crystal & space group & case & measured & functional & remark & highest Γ-point phonon frequency [cm⁻¹] \\
\hline
ordered Hf$_{1.5}$Ti$_{0.5}$CN & Pmm2, #25 & - & - & PBEsol & without LO-TO splitting & 688 \\
Mg6SnO8 & Fm-3m & - & - & MACE-MPA-0 (machine-learned potential) & without LO-TO splitting & 615 \\
h-boron nitride & P6$_3$/mmc, #194 & uniaxial ε_[1$\bar{1}$00] = +1.5%, ε$_⊥$ = 0 & unstrained BN (hexagonal, AA' stacking, P63/mmc): highest zone-centre phonon 1366 cm⁻¹ (Raman spectroscopy) & rVV10 & without LO-TO splitting & 1294 \\
Cu$_2$TaMg & P4/mmm, #123 & fixed MgTaRu$_2$ cell & - & HSE06 & without LO-TO splitting & 282 \\
Bi2O2Se & I4/mmm & - & - & r2SCAN & without LO-TO splitting & 434 \\
Cs2K2OCl2 & I4/mmm & - & - & SevenNet-l3i5 (machine-learned potential) & without LO-TO splitting & 263 \\
ordered Al$_{0.25}$Ga$_{0.75}$P$_{0.5}$As$_{0.5}$ & P3m1, #156 & at 4 GPa & - & GFN1-xTB (tight binding) & without LO-TO splitting & 412 \\
NiAs-type titanium(II) selenide & P6$_3$/mmc, #194 & - & - & PET-MAD-S 1.6 (machine-learned potential) & without LO-TO splitting & 289 \\
TaLaAs$_2$ & R$\bar{3}$m, #166 & - & - & HSE06 & without LO-TO splitting & 224 \\
GaMn$_2$Cr & Fm$\bar{3}$m, #225 & - & - & PET-OMat-S (machine-learned potential) & without LO-TO splitting & 270 \\
ZnGa4P4S & R3m & +0.5% biaxial strain in the (11-20) plane & - & r2SCAN & without LO-TO splitting & 381 \\
Nb2W5 & R-3m & +1% biaxial strain in the (0001) plane, other dimensions held & - & PET-MAD-S 1.6 (machine-learned potential) & without LO-TO splitting & 202 \\
cadmium metatitanate (CdTiO$_3$) & R3c, #161 & fixed MgTiO$_3$ cell & unstrained CdTiO3 (R-3): highest zone-centre phonon 694 cm⁻¹ (powder, Raman spectroscopy) & r2SCAN & without LO-TO splitting & 905 \\
Sn$_3$Ge$_2$C & I$\bar{4}$m2, #119 & uniaxial ε_[001] = +2%, ε$_⊥$ = 0 & - & PET-OMAD-S (machine-learned potential) & without LO-TO splitting & 449 \\
WPd2In & P4/mmm & - & - & HSE12s+SOC & without LO-TO splitting & 176 \\
AgBiSeS & P3m1, #156 & fixed YAgSeS cell & - & PBEsol & without LO-TO splitting & 322 \\
Bi$_3$AsTe$_6$ & R3m, #160 & - & - & MACE-MPA-0+D3(BJ) (machine-learned potential) & without LO-TO splitting & 174 \\
Nb$_3$Zr$_4$ & I4/mmm, #139 & - & - & PET-OMat-S (machine-learned potential) & without LO-TO splitting & 172 \\
BiTeF & P6$_3$mc, #186 & - & - & HSE06 & without LO-TO splitting & 220 \\
ZnAu$_4$La & F$\bar{4}$3m, #216 & - & - & PBEsol & without LO-TO splitting & 213 \\
In$_2$Si$_2$S$_3$O$_3$ & P1, #1 & -2% uniaxial deformation along [001] & - & r2SCAN & without LO-TO splitting & 881 \\
rock-salt CdS & Fm-3m & +3% uniaxial strain along [001] & CdS (F-43m): highest zone-centre phonon 246 cm⁻¹ (film, 4.1 nm, 100 K, in situ resonant Raman) & PET-OMAD-S (machine-learned potential) & without LO-TO splitting & 162 \\
TiSnSiGeO$_7$ & P1, #1 & fixed SnHfSiGeO$_7$ cell & - & MACE-MPA-0 (machine-learned potential) & without LO-TO splitting & 849 \\
AgCoBa$_2$C & P4/mmm, #123 & - & - & r2SCAN & without LO-TO splitting & 654 \\
HgI & Cmme & - & HgI (I4/mmm): highest zone-centre phonon 194 cm⁻¹ (Raman and infrared spectroscopy) & HSE06+D3(BJ) & without LO-TO splitting & 133 \\
BiAgCaBa & F$\bar{4}$3m, #216 & - & - & r2SCAN & without LO-TO splitting & 125 \\
GaCuPdRu & Pmmm, #47 & - & - & PBEsol & without LO-TO splitting & 267 \\
Au2ZnGeS2Se2 & C2, no. 5 & - & - & r2SCAN & without LO-TO splitting & 376 \\
Sc4PdNi2Cu & R-3m & +4.5% shear strain between [0001] and [1-100] & - & PET-OMAD-S (machine-learned potential) & without LO-TO splitting & 271 \\
LuCsO$_2$ & P6$_3$/mmc, #194 & - & - & PBEsol & without LO-TO splitting & 476 \\
indium antimony telluride (In$_3$SbTe$_2$) & I4/mmm, #139 & - & - & PBEsol & without LO-TO splitting & 126 \\
K2PdS2 & Cmc21 & - & - & SevenNet-l3i5 (machine-learned potential) & without LO-TO splitting & 296 \\